DFT results

Formula & Space group & System & expt. & Method & Remark & Result \\
\hline
LiAg2SbS4 & I-4 & - & - & mBJ & - & CBM effective mass 0.42 m0 \\
Cd2Sn2SeTe3 & R3m & - & - & rev-vdW-DF2 & - & E_form -0.4 eV per atom \\
Cs2TeBr4I2 & I4/mmm & - & - & r²SCAN & - & E_form -1.3 eV per atom \\
Ir4GeSi & P4mm & - & - & r²SCAN & - & crystallographic density Dx 16.35 g/cm³; average distance from each atom to its closest neighbor 2.350 Å; cell parameter a 3.830 Å; length of lattice vector c 6.021 Å; average distance from the Ir site to its first coordination shell 2.687 Å \\
ordered K0.5Li0.5CuBr2 & I222 & +0.5% uniaxial strain along [010] & - & PBEsol+D3 & without LO-TO splitting & highest Γ-point phonon frequency 353 1/cm \\
Ti3VC4 & Pm-3m & - & - & PBEsol & - & calculated bandgap energy 0.0 eV \\
ScAlPAs & P3m1 & - & - & PBEsol & - & frequency of the lowest Γ-point optical mode (negative values denote imaginary frequencies) 30.07 1/cm; ε∞ (isotropic average) 9.506; static refractive index n(0) averaged over directions 3.083 \\
Mg2Cd2HgTe5 & R3m & -2.4% biaxial strain in the (0001) plane & - & r²SCAN & - & E_strain 9.090 meV/atom; average in-plane normal stress (+ tensile, − compressive) -1.780 GPa \\
ordered ZnS0.5Te0.5 & P3m1 & -1.2% biaxial strain in the (11-20) plane & - & r²SCAN & - & frequency of the lowest Γ-point optical mode (negative values denote imaginary frequencies) 29.45 1/cm \\
HgSc2SeTe3 & P1 & - & - & LDA & - & mean atomic volume 32 Å3/atom \\
Y2C electride & R-3m & +1.5% shear strain between [11-20] and [1-100] & - & PBEsol & without LO-TO splitting & highest Γ-point phonon frequency 397 1/cm \\
theta-Al2Cu & I4/mcm & - & volume = 14.96 Å³/atom (diffraction) & r²SCAN & - & mean atomic volume 14 Å3/atom \\
ordered In0.5Ga0.5Te0.5S2.5 & P1 & - & - & LDA & - & frequency of the lowest Γ-point optical mode (negative values denote imaginary frequencies) 50.32 1/cm \\
LiCuInAlTe4 & I-4 & +3% uniaxial strain along [110] & - & HSEsol & - & calculated bandgap energy 2.0 eV \\
Cs2P2S5O & Imm2 & - & - & r²SCAN & - & ω_max(Γ) of the simulation cell 765.1 1/cm; formation energy referenced to the Immm phases of CsPS3 and CsPO3 -3.789 meV/atom \\
Ag2HgGeTe4 & I-42m & - & - & r²SCAN & - & E_form -0.1 eV per atom \\
W3N & P6_322 & - & - & TM & - & calculated bandgap energy 0.0 eV \\
MgTa2O6 & C2/m & - & - & MS0 & doubtful & CBM effective mass 1.52 m0 \\
ordered Ga0.5Al0.5N & P-4m2 & +0.8% biaxial strain in the (001) plane & - & GW (G0W0@r2SCAN) & doubtful: the differences between the cells may be largely numerical noise or rounding & calculated bandgap energy 4.3 eV \\
Pb5S2Se3 & R3m & - & - & PBEsol0+SOC & - & calculated minimum direct energy gap 2.352 eV \\
Zr2N2S & P-3m1 & -2.4% uniaxial strain along [0001], other dimensions held & - & M06-2X & - & calculated minimum direct energy gap 5.186 eV \\
Hf3TaP4 & P3m1 & - & - & HSE06 & - & calculated bandgap energy 0.0 eV \\
CuAg3 & Pm-3m & - & - & PET-OMAD-S (machine-learned potential) & without LO-TO splitting & highest Γ-point phonon frequency 192 1/cm \\
Heusler MnCo2Si & Fm-3m & +1% biaxial strain in the (001) plane & unstrained MnCo2Si (Fm-3m): saturation moment per atom = 1.27 μB (ground state) & LAK & - & magnetization M 1.2 Bohr magnetons per atom \\
ordered Ga0.5Al0.5Sb & R3m & +1.2% biaxial strain in the (0001) plane & - & MS0 & - & calculated bandgap energy 0.3 eV \\
Ta2Pd & I4/mcm & - & - & PBEsol & - & directionally averaged resistivity–mean free path product 12.00 10⁻¹⁶ Ω m²; ab-plane ρ × λ 14.25 10⁻¹⁶ Ω m²; ρλ along the c-axis 9.115 10⁻¹⁶ Ω m²; total energy with respect to the P4/nmm structure 156.4 meV/atom; isotropic Poisson ratio (VRH) 0.361; longitudinal sound velocity vl (polycrystalline) 4.600 km/s \\
ScMg3AlO6 & R3m & - & - & HSE06 & doubtful: it includes the strain energy of another functional's geometry & E_form -3.1 eV per atom \\
Sr2CaFe3Si6 & C2/m & - & - & PBEsol & - & crystallographic density Dx 4.296 g/cm³; average distance from each atom to its closest neighbor 2.507 Å; cell parameter a 6.731 Å; unit cell dimension b 11.66 Å; length of lattice vector c 5.877 Å; conventional unit-cell parameter β 112.4 degrees \\
MgRuTe & F-43m & - & - & HSE06 & - & D(E) averaged from about 0.2 eV below to about 0.2 eV above EF 0.744 states/eV per atom; mean Fermi velocity ⟨vF⟩ 5.656 10⁵ m/s \\
BaSrAuP & F-43m & - & - & LDA & without LO-TO splitting & highest Γ-point phonon frequency 159 1/cm \\
TaC2 & P6/mmm & - & - & PBEsol & - & mean atomic volume 9 Å3/atom \\
BaCoIrO6 & P312 & - & - & LAK & - & mean atomic volume 14 Å3/atom \\